With HSE06@PBE, we obtain for a sheet of Cd3Pb2SiCl18 (on the lattice of Zn3Pb2SiCl18) an electron affinity χ of 5.84 eV.

With r2SCAN+D4, we obtain for high quartz (SiO2) (-2% (11-20) biaxial strain) a calculated direct gap Eg,dir of 6.579 eV. When unstrained SiO2 (P42/mnm) is measured, the optical gap is 8.75 eV (single crystal, 290 K, optical absorption threshold).